Computed values

formula & symmetry & system & method & remark & average volume per atom [A^3/atom] & lab value \\
\hline
monoclinic Mg2ZnC3N6 & C2/m, #12 & under an applied pressure of 4 GPa & HSEsol & - & 10 & - \\
tetragonal Sc5Y3N8 & P4mm, #99 & - & DFT (r2SCAN) & - & 13 & - \\
Co6SiGe & Fm-3m & - & DFT (r2SCAN) & - & 11 & - \\
tetragonal aluminum tantalate (AlTaO4) & I4_1md, #109 & - & DFT (LDA) & - & 10 & AlTaO4 (C2/m): volume = 11.73 Å³/atom (diffraction) \\
In2S2BrI & Cm & - & HSE06+D3 & - & 32 & - \\
Y4Au3Li & P4/mmm & - & DFT-PBEsol & - & 23 & - \\
tetragonal CaMn2Si2N & I4/mmm, #139 & - & DFT (r2SCAN) & not the ground state & 15 & - \\
tetragonal Ca2WSeO8 & I-4, #82 & - & DFT (LDA) & - & 12 & - \\
CrB-type calcium monosilicide & - & -1% uniaxial deformation along [100] & DFT (r2SCAN) & - & 24 & unstrained CaSi (Cmcm): volume = 24.22 Å³/atom (diffraction) \\
tetragonal GeSiC2 & P-4m2, #115 & -1.2% biaxial strain parallel to (001) & DFT (r2SCAN) & - & 11 & - \\
orthorhombic ScAlGa & Cmcm, #63 & - & hybrid DFT (HSE06) & - & 18 & - \\
tetragonal ruthenium monoboride (RuB) & I4_1md, #109 & - & DFT-PBEsol & - & 10 & - \\
tetragonal Hf2Ti2C3 & I4/mmm, #139 & - & SevenNet-0 (machine-learned potential) & - & 13 & - \\
Ca5STe4 & I-4m2 & - & DFT (LDA) & - & 35 & - \\
rhombohedral Sc4Au3In & R-3m, #166 & under an applied pressure of 4.5 GPa & DFT-PBEsol & - & 19 & - \\
trigonal Al8P4As3Sb & P3m1, #156 & - & HISS+SOC & - & 22 & - \\
CdSiPSb & I212121 & - & DFT (LDA) & - & 24 & - \\
trigonal Li3ScAs2 & P-3m1, #164 & - & DFT (r2SCAN) & - & 16 & - \\
LiCaN & P42/mmc & - & PET-MAD-S 1.6 (machine-learned potential) & - & 15 & - \\
MgScNi4 & F-43m & - & LAK & - & 14 & - \\
YScNb2O8 & P2 & - & hybrid DFT (HSE06) & - & 12 & - \\
tetragonal Zn2SSe & I-42d, #122 & -1% biaxial strain parallel to (110) & hybrid DFT (HSE06) & - & 21 & - \\
trigonal Zr2SSeTe2 & P3m1, #156 & -0.5% uniaxial deformation along [11-20] & vdW-DF3-opt2 & - & 27 & - \\
MnGa4 & Im-3m & - & hybrid DFT (HSE06) & - & 18 & - \\